{"compound": "K2HfTe3", "space_group": "C2/m", "method": "the study of doping limits (r²SCAN+rVV10, against HSE06's band edges)", "p-type pinning level E_pin − E_VBM [eV]": 0.14, "n-type Fermi-level limit below EC [eV]": 0.10}
{"compound": "Nb3Co2Au3", "space_group": "Pmma", "method": "r2SCAN", "volumetric mass density [g cm⁻³]": 12.89, "formation energy with respect to competing phases [meV/atom]": 109, "cohesive energy per atom [eV per atom]": 4.91, "total density of states (TDOS) at EF [per eV per atom]": 0.55}
{"compound": "NaGdCu8Mg2Si4Te4Se12", "space_group": "Pm", "method": "r2SCAN", "ΔEf [eV per atom]": -0.6}
{"compound": "CsZr6Te2", "space_group": "I4/mmm", "method": "r²SCAN+rVV10", "volumetric mass density [g cm⁻³]": 6.56, "formation energy with respect to competing phases [meV/atom]": 75, "cohesive energy per atom [eV per atom]": 5.17, "total density of states (TDOS) at EF [per eV per atom]": 1.03}
{"compound": "K2La5In2Te6", "space_group": "R-3m", "method": "r²SCAN+rVV10", "ΔEf [eV per atom]": -1.5}
{"compound": "Sc2Zr7N10", "space_group": "P63/mmc", "system": "species: HfO2 O2", "method": "r2SCAN", "energy given off on taking up solid HfO2 [eV per formula unit of HfO₂]": 0.12, "first-step HfO2 uptake by mass [%]": 36.4, "energy released on O2 uptake [eV per molecule]": 8.33, "first-step O2 uptake by mass [%]": 1.7}
{"compound": "(C3AsN3F8)3(C3AsN3IF7)", "space_group": "P1", "system": "(101) slab", "method": "r²SCAN+rVV10", "γ_surf [J/m2]": 0.1}
{"compound": "Mg13Hg4Al12(100) slab", "space_group": "I-43m", "method": "r2SCAN", "γ_surf [J/m2]": 0.7}
{"compound": "Nb2O2F3", "space_group": "C2/c", "experimental value": "volume 12.79 Å³/atom (296 K, diffraction)", "method": "r²SCAN+rVV10", "volume [Å^3/atom]": 13}
{"compound": "Ag6Mn5PoF36", "space_group": "P1", "method": "r²SCAN+U", "volumetric mass density [g cm⁻³]": 4.77, "formation energy with respect to competing phases [meV/atom]": 18}
{"compound": "In3Ga3Al2As8", "space_group": "I-43m", "method": "r²SCAN+rVV10", "surface energy weighted by Wulff facet area fractions [J/m2]": 0.80, "fractional area of the dominant set of symmetry-equivalent faces on the Wulff polyhedron [%]": 100, "Wulff shape flatness": 1, "equilibrium crystal shape (ECS) elongation": 1, "degree of sphericity of the equilibrium crystal habit": 0.90, "ΔEf (5 nm particle) [eV per atom]": -0.276}
{"compound": "Ge5O(AsO4)6", "space_group": "R-3", "method": "r2SCAN", "volume [Å^3/atom]": 14}
{"compound": "MgBeF4", "space_group": "I-4", "method": "a hybrid's calculation of manganese's light (HSE06 ΔSCF on r²SCAN+U's structure, scaled to measurement)", "Eem(Mn²⁺) [eV]": 2.54}
{"compound": "SrCa(O2)(OH)2", "space_group": "P21/m", "method": "r²SCAN+rVV10", "self-trapped hole level depth [eV]": 3.18, "self-trapping energy EST of a hole [eV]": 1.47}
{"compound": "Nb3VO4", "space_group": "Pm-3n", "method": "r2SCAN", "K0 [GPa]": 244}
{"compound": "AgMg2InO4", "space_group": "P-3m1", "method": "r2SCAN", "volume [Å^3/atom]": 13}
{"compound": "α-NiMoO4(110) slab", "method": "r²SCAN+U+rVV10", "remark": "about 1.2 eV less on a face of like energy", "E_vac − E_VBM (semilocal DFT) [eV]": 7.96, "semi-local DFT electron affinity (EA) [eV]": 4.86}
{"compound": "KMg2Al2SbTe4", "space_group": "C2", "method": "HSE06", "calculated smallest direct gap [eV]": 2.62, "calculated E_gap with SO coupling [eV]": 2.42}
{"compound": "Ti3NbTc4(101) slab", "space_group": "I4/mmm", "method": "r2SCAN", "vacuum work function [eV]": 4.0}
{"compound": "Mo3Sb2O12(111) slab", "space_group": "Pbcn", "method": "r2SCAN", "γ_surf [J/m2]": 0.3}
{"compound": "MgTi3C2N2", "space_group": "R-3m", "system": "(01-18) surface", "method": "r2SCAN", "vacuum work function [eV]": 4.0}
{"compound": "Fe4GaAl3", "space_group": "Cmmm", "method": "r2SCAN", "ΔEf [eV per atom]": -0.2}
{"compound": "Sc2TaC3", "space_group": "P-3m1", "method": "r2SCAN", "K0 [GPa]": 210}
{"compound": "MoGaAl", "space_group": "I4_1/amd", "method": "r2SCAN", "K0 [GPa]": 160}
{"compound": "NaPb2BiS4", "space_group": "P2/m", "system": "neutral missing lead atom", "method": "r²SCAN+rVV10", "net moment change per monovacancy (ΔM_vac) [μB]": 0.00}
{"compound": "Sr12BiTa7O32", "space_group": "P1", "method": "HSE06", "volume [Å^3/atom]": 16}
{"compound": "Ac3Th5O14", "space_group": "R-3m", "method": "r2SCAN", "volumetric mass density [g cm⁻³]": 9.14, "formation energy with respect to competing phases [meV/atom]": 59, "cohesive energy per atom [eV per atom]": 7.51, "total density of states (TDOS) at EF [per eV per atom]": 0.03}
{"compound": "PdAuSi", "space_group": "P-62m", "method": "r²SCAN+rVV10", "ΔEf [eV per atom]": -0.3}
{"compound": "Ba11Hf5S23", "space_group": "P-1", "method": "r²SCAN+rVV10", "net magnetization [μ_B/atom]": 0.0}
{"compound": "Na2MoO4", "space_group": "Fddd", "system": "(010) surface", "method": "r2SCAN", "γ_surf [J/m2]": 0.2}
{"compound": "AgSbSe2", "space_group": "Pnma", "method": "r²SCAN+D4", "K0 [GPa]": 34}
{"compound": "Hf4TlGaPbN2", "space_group": "Pmn2_1", "system": "compare: mixture", "method": "RPBE against the same mixture relaxed again", "ΔE_RPBE vs. competing-phase mixture [meV/atom]": 122}